ScAgSe2 [P-3m1]
functional: DFT (PBEsol)
remark: without LO-TO splitting
highest Γ-point phonon frequency: 260 cm-1

Heusler HfPd2Al
functional: DFT (PBEsol)
remark: without LO-TO splitting
highest Γ-point phonon frequency: 241 cm-1

galena (PbS), at 3 GPa
functional: DFT (PBEsol)
remark: doubtful; without LO-TO splitting
highest Γ-point phonon frequency: 102 cm-1
experiment: PbS (Fm-3m) at ambient pressure: highest zone-centre phonon = 65 cm⁻¹ (at 300 K)

antifluorite Li2Te, at 4.5 GPa
functional: DFT (PBEsol)
remark: without LO-TO splitting
highest Γ-point phonon frequency: 363 cm-1

AuAg2Sb [P-3m1]
functional: DFT (PBEsol)
remark: without LO-TO splitting
highest Γ-point phonon frequency: 162 cm-1

ZB InP, +2% uniaxial strain along [111]
functional: Vashishta (force field)
remark: without LO-TO splitting
highest Γ-point phonon frequency: 315 cm-1
experiment: unstrained InP (zinc blende (B3), F-43m): highest zone-centre phonon = 306.9 cm⁻¹ (confocal micro-Raman)

ZrLi [Pm-3m]
functional: MACE-MPA-0 (machine-learned potential)
remark: without LO-TO splitting
highest Γ-point phonon frequency: 370 cm-1

zinc-blende GaAs, -2.4% uniaxial strain along [110]
functional: DFT (PBEsol)
remark: without LO-TO splitting
highest Γ-point phonon frequency: 270 cm-1
experiment: unstrained GaAs (F-43m): highest zone-centre phonon = 268.2 cm⁻¹ (far-infrared ellipsometry)

W2Nb [I4/mmm]
functional: PET-MAD-S 1.6 (machine-learned potential)
remark: without LO-TO splitting
highest Γ-point phonon frequency: 229 cm-1

berndtite (SnS2) [P-3m1], -0.5% biaxial strain in the (0001) plane
functional: DFT-LDA
remark: without LO-TO splitting
highest Γ-point phonon frequency: 341 cm-1
experiment: unstrained SnS2 (P-3m1): highest zone-centre phonon = 339 cm⁻¹ (single crystal, room-temperature far-infrared reflectivity)

LaI3 [Fm-3m]
functional: DFT (PBEsol)
remark: without LO-TO splitting
highest Γ-point phonon frequency: 123 cm-1

rock-salt ScAs, at 5 GPa
functional: DFT (PBEsol)
remark: without LO-TO splitting
highest Γ-point phonon frequency: 273 cm-1

MgCNi3 [Pm-3m]
functional: DFT (PBEsol)
remark: without LO-TO splitting
highest Γ-point phonon frequency: 599 cm-1

α-Ti, -2.4% biaxial strain in the (0001) plane
functional: MEAM (force field)
remark: without LO-TO splitting
highest Γ-point phonon frequency: 260 cm-1

YP [Fm-3m]
functional: DFT (PBEsol)
remark: without LO-TO splitting
highest Γ-point phonon frequency: 257 cm-1

TlBiS2 [R-3m], at 2 GPa
functional: PET-OMAD-S (machine-learned potential)
remark: without LO-TO splitting
highest Γ-point phonon frequency: 243 cm-1

Li2MgPb [Fm-3m]
functional: PET-OMAD-S (machine-learned potential)
remark: without LO-TO splitting
highest Γ-point phonon frequency: 307 cm-1

Na3VSe4 [I-43m]
functional: DFT (PBEsol)
remark: without LO-TO splitting
highest Γ-point phonon frequency: 343 cm-1

CaC2 [I4/mmm], +1.6% biaxial strain in the (100) plane
functional: DFT (PBEsol)
remark: without LO-TO splitting
highest Γ-point phonon frequency: 1862 cm-1
experiment: unstrained CaC2 (I4/mmm): highest zone-centre phonon = 1864 cm⁻¹ (powder, Raman at room temperature)

TaGa2 [P6/mmm]
functional: PET-OMAD-S (machine-learned potential)
remark: without LO-TO splitting
highest Γ-point phonon frequency: 223 cm-1

CdCS3 [R-3c]
functional: DFT (PBEsol)
remark: without LO-TO splitting
highest Γ-point phonon frequency: 906 cm-1

InAg2Sb [P-6m2]
functional: DFT (PBEsol)
remark: without LO-TO splitting
highest Γ-point phonon frequency: 189 cm-1

zinc-blende AlAs [F-43m], -0.8% uniaxial strain along [001]
functional: PBE+D3
remark: without LO-TO splitting
highest Γ-point phonon frequency: 353 cm-1
experiment: unstrained AlAs (zinc blende, F-43m): highest zone-centre phonon = 363 cm⁻¹ (Raman)

TaHfC2 [R-3m]
functional: DFT (PBEsol)
remark: without LO-TO splitting
highest Γ-point phonon frequency: 715 cm-1